Simulation summary

Compound, Space group, System, Theory, Remark, Result, observed
ordered YTe0.75Se1.25, Fmm2, -, HSE06 hybrid DFT, -, theoretical energy band gap 0.00 eV, -
SnGe6C, Pm, -, DFT-LDA, -, density of states N(E) averaged over approximately E_F ± 0.4 eV 0.161 states/eV per atom, -
Nb3Ru4Cu, I4/mmm, -, HSE06 hybrid DFT, -, B_0 255 GPa, -
ZrGe, Cmcm, "(001) biaxial strain, ε = -3%", OFR2, -, "density of states N(E) averaged over approximately E_F ± 0.2 eV 0.342 states/eV per atom; average electron speed at the Fermi level 4.174 10⁵ m/s; strain energy per atom 25.23 meV per atom; average in-plane normal stress (+ tensile, − compressive) -7.451 GPa", -
LaPdInGa2, I-4m2, -, SevenNet-l3i5 (machine-learned potential), -, elastic tensor component C44 27.06 GPa; polycrystalline Poisson's ratio ν (Hill average) 0.367; v_L (polycrystal) 3.815 km s⁻¹; aggregate shear-wave velocity V_S 1.747 km s⁻¹; elastic Debye temperature θ_D 211.2 K, -
AlB2N3, P3m1, -1% biaxial strain in the (11-20) plane, DFT-LDA, -, volume per atom 7.1 Å3/atom, -
Na2LiInCl6, R3, -, TASK, -, effective mass of electrons 2.22 mₑ, -
Cs2PbZn2Se4, C2/m, -, DFT (PBEsol), without LO-TO splitting, highest Γ-point phonon frequency 229 1/cm, -
HfTaB4, Pmmm, -, SevenNet-l3i5 (machine-learned potential), -, lowest zone-center optical phonon frequency (negative if imaginary) 112.0 1/cm, -
Na2TlPSe4, I-42m, -, DFT-LDA, -, volume per atom 25.8 Å3/atom, -
AgLa2Y, P4mm, -, HSE06 hybrid DFT, doubtful: it includes the strain energy of another functional's geometry, heat of formation -0.12 eV/atom, -
YHBr2, P6_3/mmc, -, MN15-L, -, theoretical minimum vertical band gap 4.491 eV, -
beta-ZrSi, Cmcm, "+2.4% strain along the [010] axis, no transverse cell relaxation", r2SCAN meta-GGA, without LO-TO splitting, highest Γ-point phonon frequency 387 1/cm, -
W2Ru3Al, P4/mmm, -, DFT (PBEsol), -, lowest zone-center optical phonon frequency (negative if imaginary) 90.69 1/cm, -
ZrSn3S7Se, P3m1, -, DFT-LDA, -, theoretical minimum vertical band gap 1.058 eV, -
wurtzite Si0.5Ge0.5, -, -, ωB97X, -, theoretical energy band gap 5.20 eV, "Si0.5Ge0.5 (alloy, amorphous): optical gap = 1.45 eV (film, hydrogenated a-Si,Ge:H, about 50 at.% Ge, glow discharge, Tauc plot)"
Fe7Pd, Im-3m, -, WC, -, theoretical energy band gap 0.00 eV, -
HfPtSi, F-43m, -, DFT (PBEsol), -, volume per atom 18.3 Å3/atom, HfPtSi (Pnma): volume = 15.91 Å³/atom (diffraction)
In4Co4BiSb3, P-43m, "+2% strain along the [110] axis, no transverse cell relaxation", PET-OMat-S (machine-learned potential), without LO-TO splitting, highest Γ-point phonon frequency 179 1/cm, -
ordered Cd0.5Zn0.5Se0.5Te0.5, P3m1, "(0001) biaxial strain, ε = -1.5%", HSE06 hybrid DFT, -, "theoretical minimum vertical band gap 1.021 eV; strain energy per atom 3.607 meV per atom; average in-plane normal stress (+ tensile, − compressive) -1.353 GPa", -
β-BeO, -, "(110) biaxial strain, ε = +1.5%", r2SCAN meta-GGA, -, a-axis lattice constant 4.621 Å; unit cell dimension c 2.724 Å; density 2.857 g/cc; average distance from each atom to its closest neighbor 1.630 Å; shortest bond length from Be to its first coordination sphere 1.625 Å; maximum first-shell bond length around beryllium 1.679 Å, "unstrained BeO (beta, tetragonal, P42/mnm): density = 2.69 g/cm³; unstrained BeO (β, P42/mnm): a = 4.75, c = 2.74 Å"
MgYCu2Ga2, P-3m1, -, DFT (PBEsol), -, ab-plane ρ × λ 9.590 10⁻¹⁶ Ω m²; ρ × λ parallel to the c axis 12.45 10⁻¹⁶ Ω m²; polycrystalline Poisson's ratio ν (Hill average) 0.261; v_L (polycrystal) 5.035 km s⁻¹; aggregate shear-wave velocity V_S 2.862 km s⁻¹; elastic Debye temperature θ_D 368.4 K, -
SrHgAsI, R-3m, -, HSE06+D3(BJ), -, theoretical minimum vertical band gap 0.198 eV, -
MgCu2SiS2Se2, C2, -, WC, -, heat of formation -0.63 eV/atom, -